Li3TaO4 in P2/c / HSE06 / mean atomic volume 9.3 Å^3/atom; vs measured: Li3TaO4 (C2/c): volume = 9.43 Å³/atom (293 K, diffraction)